Calculated properties

formula  space group  case  measured  functional  remark  result
wurtzite LiBr  P63mc  -  -  diffusion Monte Carlo on cohesion (with LDA's fixed nodes, against r2SCAN)  -  diffusion Monte Carlo correction to the cohesive energy 0.11 eV/atom
GeAs2S6  R3, no. 146  -  -  a photovoltaic cell's simulation (drift-diffusion, with HSE06's gap and AMSET on r2SCAN's bands)  -  power conversion efficiency (PCE) under sunlight 9.9 %; fill factor under solar illumination 76 %; short-circuit current per unit incident power under solar illumination 186 mA/W; open-circuit photovoltage under sunlight 0.70 V
Y2TeS2  Immm, no. 71  -  -  G0W0@HSE06 with spin-orbit coupling  -  signed inversion gap at the G0W0 level (negative when bands are inverted) 3.57 eV; G₀W₀ margin of the topological class 3.57 eV
NiAsO3  P1, no. 1  -  -  the RPA on the spins' coupling (on r2SCAN+U's orbitals)  -  RPA energy difference ΔE = E(AFM) − E(FM) -6 meV per magnetic atom
MoTiGe  Pnma, no. 62  double counting: fixed, bands: pbesol, kelvin: 600  -  PBEsol+DMFT at 600 K with a fixed double counting  -  magnetic-ion share of the DMFT DOS at the gap edge where that share is smaller (0 if gapless or if a wide band sets the gap) 0.00 %
NaAsS2  P21/c, no. 14  -  -  r2SCAN+rVV10  -  shear modulus 11 GPa; tensile modulus 29 GPa
Nb5Ba3O15(101) surface  P4/mbm, no. 127  -  -  r2SCAN meta-GGA  -  vacuum work function 2.88 eV
GaTa3N  Cmcm, no. 63  -  -  r2SCAN, harmonic  -  lowest zone-centre optical mode frequency calculated with r2SCAN (negative if imaginary) 86 cm⁻¹; highest Γ-point phonon frequency without LO-TO splitting (r2SCAN) 611 cm⁻¹; DFT (r2SCAN) frequency of the lowest-lying period-doubling lattice mode (imaginary taken as negative) 52 cm⁻¹; phonon ω_min (r2SCAN, negative if imaginary, else 0) 0 cm⁻¹; highest r2SCAN phonon frequency 630 cm⁻¹; mode-averaged phonon frequency ω_avg from the r2SCAN meta-GGA 231 cm⁻¹
AlZnAg6  P-6m2, no. 187  compare: mixture  -  LDA against the same mixture relaxed again  -  LDA energy relative to the mixture of competing phases 23 meV per atom
Fe4HfAs2  P42/mnm, no. 136  -  -  the RPA on formation and cohesion (on r2SCAN's orbitals)  -  E_coh (RPA) 4.44 eV/atom
SnGa4S7  Pmn21, no. 31  -  SnGa4S7 (Pc): band gap = 3.1 eV; SnGa4S7 (monoclinic, Pc): band gap = 3.1 eV  HSE06 hybrid DFT  -  calculated min. direct gap 3.48 eV; calculated band gap including spin-orbit coupling 3.32 eV
Cu5Mn  C2/m, no. 12  -  -  r2SCAN, by a search for non-collinear orders  -  total magnetic moment allowing for noncollinear order 4.12 μB per formula unit
BiAgLi2  F-43m, no. 216  -  -  r2SCAN with spin-orbit coupling  -  signed inversion gap at the r2SCAN level (positive if normal, negative if inverted) -1.16 eV
Co3Mn5  P4/mmm, no. 123  -  -  r2SCAN meta-GGA  -  net spin moment 1.68 μB per atom
As4Se4 (arsenic monoselenide)  P21/c, no. 14  (011) face  -  r2SCAN+rVV10  -  γ_surf 0.19 J/m2
YVO3  Pnma  -  -  r2SCAN meta-GGA  -  ΔH_f -3.30 eV/atom
Y2La2BaO7  Cmc21, no. 36  -  -  HSE06 hybrid DFT  -  average volume per atom 16.5 Å³ per atom
Cu2MgIn2S5  C2221  -  -  HSE06 with spin-orbit coupling  -  calculated energy band gap 1.56 eV
BaFe2O4 (barium monoferrite)  Cmc21, no. 36  -  ordered moment = 4.58 μB (for Fe)  r2SCAN+U  -  maximum magnetic moment on an individual atom 3.67 μ_B; magnetic polarization J 0.00 T; E(lowest non-FM order) − E(FM) -313 meV per magnetic atom
VSi2O6  C2/c, no. 15  -  -  r2SCAN+DMFT at 600 K  -  magnetic-ion share of the DMFT DOS at the gap edge where that share is smaller (0 if gapless or if a wide band sets the gap) 82 %
ZrMnSr2O6  Fm-3m, no. 225  -  -  r2SCANh  -  calculated min. direct gap 3.28 eV; ρ_calc 5.64 g/cc; signed distance to the hull of all other phases (positive above) -3 meV per atom
ZnNi4  I4/m, no. 87  -  -  PBEsol+DMFT at 600 K with a fixed double counting, paramagnetic  -  band gap of the paramagnetic state from DMFT 0.0 eV; correlation-induced mass enhancement calculated with DMFT 1.87; γ_DMFT per f.u. 52.5 mJ/(mol K²); largest instantaneous local magnetic moment along one axis from DMFT 1.00 μ_B; maximum persistent local magnetic moment along one axis in the paramagnetic state (DMFT) 0.21 μ_B
LiCaBi  F-43m  -  -  HSE06 hybrid DFT  -  calculated min. direct gap 1.94 eV; calculated band gap including spin-orbit coupling 1.43 eV
BiCu5Y12  Immm, no. 71  -  -  r2SCAN meta-GGA  -  ρ_calc 5.60 g/cc; signed distance to the hull of all other phases (positive above) 22 meV per atom; atomisation energy per atom 4.21 eV/atom; density of states at the Fermi energy 0.83 per eV per atom
ordered ZnSnSb0.5P1.5(110) surface  C2, no. 5  -  -  r2SCAN+rVV10  may be polar  γ_surf 0.84 J/m2
Pd3Mn2(107) surface  I4/mmm, no. 139  -  -  r2SCAN meta-GGA  -  vacuum work function 4.54 eV
PtCoF6  R-3, no. 148  -  -  derived from the RPA on the spins' coupling (on r2SCAN+U's orbitals)  too small to rank the orders  E_FM − E_AFM for the lowest antiparallel configuration (RPA) 0.0 meV per magnetic atom
InAg2BO4  I-4, no. 82  -  -  r2SCAN meta-GGA  -  ρ_calc 6.77 g/cc; signed distance to the hull of all other phases (positive above) 165 meV per atom; atomisation energy per atom 4.53 eV/atom
BiAlS2  P2/c  -  -  HSE06 hybrid DFT  -  calculated energy band gap 0.00 eV
Sc2TeSe2  Immm, no. 71  -  -  HSE06 hybrid DFT  -  calculated min. direct gap 2.09 eV
sulvanite-type copper niobium sulfide  -  -  -  r2SCAN meta-GGA  -  ρ_calc 4.14 g/cc; signed distance to the hull of all other phases (positive above) -59 meV per atom; atomisation energy per atom 4.46 eV/atom
InAuO2  P63/mmc, no. 194  -  -  r2SCAN meta-GGA  -  shear modulus 36 GPa; tensile modulus 100 GPa